First-principles data

r²SCAN+rVV10 gives Nb2MoSe4Te2 (space group P3m1) a formation energy from the elements of -0.8 eV atom⁻¹.
DFT (PBEsol) predicts that Na3FeO4 (space group I4/mmm) (remark: not the ground state) has a formation energy from the elements of -1.2 eV atom⁻¹.
vdW-DF3-opt1 gives orthorhombic KCN (space group Pmmn) a formation energy from the elements of -0.4 eV atom⁻¹. In experiments on KCN (Fm-3m), the formation enthalpy is -28.1 kcal/mol (298 K).
HSE06 hybrid DFT predicts that AlSbSe4 (space group C2/m) (remark: doubtful: it includes the strain energy of another functional's geometry) has a formation energy from the elements of -0.4 eV atom⁻¹.
DFT (PBEsol) gives Ti2O3 (space group Ia-3) a formation energy from the elements of -2.9 eV atom⁻¹. In experiments on Ti2O3 (trigonal, R-3c), the formation enthalpy is -1521 kJ/mol (298 K).
DFT (PBEsol) gives Mo2Ge3 (space group C2/m) a formation energy from the elements of -0.1 eV atom⁻¹.
r²SCAN+SOC predicts that YCu (space group Cmcm) has a formation energy from the elements of -0.3 eV atom⁻¹. As measured, YCu (Pm-3m) has a formation enthalpy of -39 kJ/mol.
PET-MAD-S 1.6 (machine-learned potential) gives AuBF5 (space group P4/n) (remark: doubtful: it includes the strain energy of another functional's geometry) a formation energy from the elements of -2.1 eV atom⁻¹.
r2SCAN meta-GGA gives Sc4In3Te (space group Cmmm) a formation energy from the elements of -0.5 eV atom⁻¹.
r2SCAN meta-GGA gives Pb3Si (space group Pmma) a formation energy from the elements of 0.3 eV atom⁻¹.
r2SCAN meta-GGA predicts that ordered Sc2Sn0.5Ge0.5Se (space group P2/m) has a formation energy from the elements of -1.3 eV atom⁻¹.
PET-OMAD-S (machine-learned potential) gives ScPTe (space group P4/nmm) a formation energy from the elements of -1.0 eV atom⁻¹.
MS-B86bl gives LaPt2Pb2 (space group P4/nmm) (remark: doubtful: it includes the strain energy of another functional's geometry) a formation energy from the elements of -0.6 eV atom⁻¹.
r²SCAN+SOC gives Ti4InN2S (space group P-6m2) (remark: doubtful: it includes the strain energy of another functional's geometry) a formation energy from the elements of -1.5 eV atom⁻¹.
HSE06 hybrid DFT predicts that MgGaF5 (space group C2/c) has a formation energy from the elements of -3.1 eV atom⁻¹.
SOGGA predicts that D022 NbPd3 has a formation energy from the elements of -0.5 eV atom⁻¹.
r²SCAN+D4 predicts that CO2 (space group Pnma) has a formation energy from the elements of -1.4 eV atom⁻¹.
MACE-MPA-0 (machine-learned potential) predicts that Ti6RhPd (space group Pm-3) has a formation energy from the elements of -0.4 eV atom⁻¹.
r²SCAN+SOC gives B2AsSb (space group R3m) a formation energy from the elements of 0.2 eV atom⁻¹.
HSE06 hybrid DFT predicts that Ba3CaRu2Se9 (space group P-3m1) (remark: doubtful: it includes the strain energy of another functional's geometry) has a formation energy from the elements of -1.0 eV atom⁻¹.
r2SCAN meta-GGA predicts that Ta2V2Cr7FeMo4 (space group I-42m) (remark: doubtful) has a formation energy from the elements of 0.2 eV atom⁻¹.
DFT (PBEsol) predicts that ordered Sr0.75Ca0.25HgO2 (space group Pm) has a formation energy from the elements of -1.6 eV atom⁻¹.
DFT (PBEsol) predicts that Cd2SnCuO4 (space group Imm2) has a formation energy from the elements of -0.8 eV atom⁻¹.
MS-B86bl predicts that Sr2AuGa (space group R3m) (remark: doubtful: it includes the strain energy of another functional's geometry) has a formation energy from the elements of -0.6 eV atom⁻¹.
r²SCAN+D3(BJ) gives ordered W0.5Mo0.5AsBr (space group P3m1) a formation energy from the elements of -0.2 eV atom⁻¹.
r²SCAN+D3(BJ) predicts that CdTeSe2 (space group C2/m) has a formation energy from the elements of -0.3 eV atom⁻¹.
HSE06 hybrid DFT gives Zr2FeAl3 (space group P63/mmc) (remark: not the ground state; doubtful) a formation energy from the elements of -0.5 eV atom⁻¹.
HSE06 hybrid DFT predicts that VHg (space group P21/m) (remark: doubtful: it includes the strain energy of another functional's geometry) has a formation energy from the elements of 0.2 eV atom⁻¹.
SCAN predicts that ordered Cd0.75Hg0.25S (space group Pmm2) (remark: doubtful: it includes the strain energy of another functional's geometry) has a formation energy from the elements of -0.6 eV atom⁻¹.
r²SCAN+rVV10 gives Ru8Ge (space group I4/mmm) (remark: doubtful: it includes the strain energy of another functional's geometry) a formation energy from the elements of 0.1 eV atom⁻¹.
HSE06 hybrid DFT gives Ga2BNAs2 (space group P3m1) (remark: doubtful: it includes the strain energy of another functional's geometry) a formation energy from the elements of -0.1 eV atom⁻¹.
DFT (PBEsol) predicts that InAlP2 (space group P-4m2) has a formation energy from the elements of -0.4 eV atom⁻¹.